Formula  Space group  Functional  Result  measured
niocalite (Ca<sub>7</sub>NbSi<sub>4</sub>O<sub>17</sub>F)  -  r²SCAN  mean atomic volume 13 Å3/atom  volume = 13.07 Å³/atom (diffraction)
trigonal Ba3 Ni1 O9 Sb2  No. 164  r2SCAN+U  unsigned quadrupole coupling constant (QCC) of Sb 61.1 MHz; frequency of the uppermost Sb NQR line 18.3 MHz  -
trigonal Cl6 Mn1 Zn1  No. 162  r2SCAN+U+rVV10  ab-plane effective electron mass 13 m₀; electron effective mass m<sub>e</sub>* along the c direction 43 m₀  -
α-ADN ((NH<sub>4</sub>)(N<sub>3</sub>O<sub>4</sub>))  -  r2SCAN+rVV10 shifted to the HSE06 gap  optical absorption edge at 1 μm⁻¹ (direct transitions only) 4.36 eV; calculated excess of the optical onset over the energy gap 0.11 eV; optical absorption edge at 10 μm⁻¹ (direct transitions only) 4.43 eV; absorption coefficient at 589 nm from direct transitions 0.00 per μm; maximum theoretical PV efficiency for a 0.5-micrometer-thick absorber (direct absorption only) 0.0 %  -
cubic Ti2 V1 W1  No. 216  r²SCAN  reflectance trough wavelength 390 nm; dip reflectance 48 %  -
orthorhombic Ag2 Se1 Si1 Te2  No. 36  r2SCAN+rVV10  shear modulus μ 13.2 GPa; Young's modulus of elasticity 36.3 GPa; Poisson's ratio (μ) 0.38; mass density 5.74 g/cm^3; bulk modulus B 48.8 GPa; A<sub>U</sub> 0.26  -
trigonal ordered Rb<sub>1.5</sub>K<sub>0.5</sub>WS<sub>4</sub>  No. 164  r2SCAN+rVV10  mean atoms-in-molecules (AIM) basin volume for Rb 30.8 Å^3; mean atoms-in-molecules (AIM) basin volume for K 19.1 Å^3; mean atoms-in-molecules (AIM) basin volume for W 15.2 Å^3; mean atoms-in-molecules (AIM) basin volume for S 37.6 Å^3  -
rhombohedral Be2 F8 Fr3  No. 166  r²SCAN  mean atomic volume 19 Å3/atom  -